We ran r²SCAN on Gd3NbO7 in Cmcm and found that its electron mass (along c) is 0.76 m_e, its electron mass (along a) is 6.2 m_e and its electron mass (along b) is 12 m_e.
When α-Na$_{2}$PtO$_{3}$ is calculated with r²SCAN, the volume is 11.2 Å³ per atom. In experiments on Na2PtO3 (C2/c), the volume is 11.23 Å³/atom (diffraction).
We ran r²SCAN on Al3 Fe1 Sc3 Si2 in P$\bar{6}$2m, no. 189 and found that its resistivity times mean free path along worst axis is 129 ×10⁻¹⁶ Ω m².
We ran r²SCAN on La3Co13B2 in P6/mmm and found that its electrons per atom (filled shells, La 5d) is 2.5, its band centre from the Fermi level (filled shells, La 5d) is -2.94 eV, its electrons per atom (filled shells, La 4f) is 0.3, its band centre from the Fermi level (filled shells, La 4f) is -1.93 eV, its electrons per atom (filled shells, Co 3d) is 7.8 and its band centre from the Fermi level (filled shells, Co 3d) is -2.45 eV.